Calculated properties

When the F_O defect (site 4 of 10) in LaYGeO5 [#7] (1 in every 20 substituted) is calculated with DFT (PBE), the substitution energy is 0.50 eV.
When InB2N3 [#8] is calculated with PET-MAD-S 1.6 (machine-learned potential), the shear modulus (Hill average) is 78.54 GPa, the Young's modulus (Hill average) is 199.6 GPa and the highest zone-centre vibration of the computed cell is 1310 cm⁻¹.
We ran r2SCAN meta-GGA on Ag substituting for Pd in PdNi3 [P4/mmm] (25% Ag) (remark: doubtful: the average over energy may be far from the value at the Fermi level itself, and can even change the other way) and found that its spin polarisation near the Fermi level is -73.49 %.
We ran DFT-LDA on cuprite-type Ag2O [#224] (remark: doubtful: the gap is so narrow that the bands may be crossed or inverted) and found that its calculated smallest direct gap is 0.106 eV. In the lab, Ag2O (Pn-3m) shows a band gap of 1.2 eV (300 K).
We ran DFT-LDA on a sheet of Bi2Te3 [#166] (1 ML) and found that its ionization potential is 5.55 eV. Experimentally, Bi2Te3 (R-3m) has an ionisation energy of 5.3 eV (photoemission threshold).
When AlGa2B3N6 [#8] is calculated with PET-OMat-S (machine-learned potential), the volume is 8.6 Å³ per atom.
When the (10-10) surface of Zr2CN [R-3m] (5.7 Å film) is calculated with DFT (PBE) (remark: doubtful: it includes the strain energy of another functional's geometry), the surface energy is 3.30 J/m².
When the V_P^0 defect (next to 3 Os and 6 Ti) in TiOsP [#157] (27-atom simulation cell) is calculated with r2SCAN meta-GGA, the density of states within about 0.4 eV of the Fermi level is 0.436 states/eV per atom.
When Zn substituting for Si (site 3 of 5) in W4GeSi7 [Amm2] (1 in 14) is calculated with PET-OMat-S (machine-learned potential), the substitution energy is 1.02 eV.
When the Hf_Zr defect (site 3 of 3) in Zr3WTiC5 [#160] (11.1% Hf doping) is calculated with r2SCAN+SOC (remark: doubtful: the cells may differ in a second way, such as a distortion that only some of them made, so their differences needn't come from the stated change), the density of states within about 0.4 eV of the Fermi level is 0.204 states/eV per atom.
When wurtzite ZnTe [#186] is calculated with DFT (PBE), the volume is 29.5 Å³ per atom. When it is measured, the volume is 27.59 Å³/atom (diffraction).
We ran DFT (PBE) on the BiSbO4 (010) surface [#65] (3.7 Å thick film) and found that its ionization potential is 6.17 eV.
When CoAg [#187] is calculated with optB86b-vdW, the net moment is 0.82 μB per atom.
When the PbCdSSe (11-20) surface [#156] (6.1 Å thick film) is calculated with r2SCAN meta-GGA, the mean distance to the nearest neighbour is 2.610 Å, the distance between the film's outermost nuclei is 4.225 Å and the shortest distance between two atoms is 2.476 Å.
When the TaAs2 (100) surface [#12] (12.3 Å thick film) is calculated with DFT (PBEsol) (remark: doubtful: it includes the strain energy of another functional's geometry), the surface energy is 1.74 J/m².
We ran PBE+U on the Si_Al defect in Bi2FeAlO6 [#146] (1 in every 4 substituted) and found that its net spin moment of the cell is 19 μB and its largest spin moment on one atom is 4.126 μB.
When WMo [#74] is calculated with r2SCAN meta-GGA, the volume is 15.8 Å³ per atom.
When the V_Mg^0 defect in MgAl3 [#65] (Al-rich case, periodic cell with 32 atoms) is calculated with LAK (remark: doubtful: it includes the strain energy of another functional's geometry), the defect formation energy is 1.06 eV.
We ran AM05 on the V_As^0 defect (next to 1 Al and 3 B) in BAl3P2As2 [#156] (32-atom simulation cell) and found that its net spin moment of the cell is 1 μB and its largest spin moment on one atom is 0.566 μB.
When GaAl3N3P [#156] is calculated with DFT (PBE), the energy of formation is -0.87 eV per atom.
We ran PBE+D3(BJ) on chalcopyrite CuGaS2 [I-42d] and found that its volume is 18.8 Å³ per atom. Experimentally, it has a volume of 18.72 Å³/atom (diffraction).
We ran AM05 on MgLiSn [#216] and found that its volume is 21.7 Å³ per atom.
When the Zn4Se2TeS (100) surface [#121] (11.4 Å thick film) is calculated with r2SCAN meta-GGA, the electron affinity is 3.77 eV.
When Li4La2TlIn [#166] is calculated with DFT (PBE), the density of states within about 0.4 eV of the Fermi level is 0.378 states/eV per atom.